compound; space group; functional; average volume per atom [Å³ per atom]; measured
rhombohedral Bi2Se3; #166; PBE+D3(BJ); 28.2; volume = 28.38 Å³/atom (diffraction)
KSr4Co10As10; #87; DFT (PBE); 18.6; -